Simulation summary

compound	space group	system	functional	remark	calculated band gap E_g [eV]	experiment
TiHfS₂Se₂	P2/m	two-dimensional structure, 3 layers	r²SCAN+D3(BJ)	-	0.3	-
δ-GaSe	P63mc	-	DFT (LDA)	-	0.6	GaSe (P63mc): band gap = 3.5 eV (film, 1 layer, 77 K, scanning tunnelling spectroscopy)
CuZrHf	I4mm	-	DFT-PBE	-	0.0	-
(110)-oriented B1 yttrium nitride surface	-	10.4 Å film	DFT-PBE	-	0.6	bulk YN (Fm-3m): band gap = 1.5 eV
4H-SnS2	P63mc	sheet, 1 layer	DFT-HSE06	-	2.5	bulk SnS2 (4-layer polytype, P63mc): band gap = 2.22 eV (optical absorption)
BiNaSSe	Pmn2₁	-	PBE0@PBE	-	2.2	-
(010)-oriented Si₂GeN₄ surface	P2₁/m	7.4 Å film	DFT-HSE06	-	2.3	-
HfTiO₄ (hafnium titanate)	Pc	(010) face, 5.3 Å film	LAK	doubtful: the cells may differ in a second way, such as a distortion that only some of them made, so their differences needn't come from the stated change	4.3	HfTiO4 (orthorhombic, Pbcn): optical gap = 3.42 eV (nanostructure, nanocrystalline sputtered film, allowed indirect transition, optical transmission)